Calculated properties

Q: What does HSE06@PBE give for a sheet of tungsten disulphide [P6₃/mmc, no. 194] (4 layers thick)?
A: The calculated band gap is 1.52 eV.
In experiments on WS2 (monolayer 1H, P63/mmc), the optical gap is 2.1 eV (monolayer, 78 K, photoluminescence).

Q: What does PBE+D3(BJ) give for a sheet of MnBi2Se2Te2 [R-3m] (1 layer)?
A: The heat of formation is -0.26 eV per atom.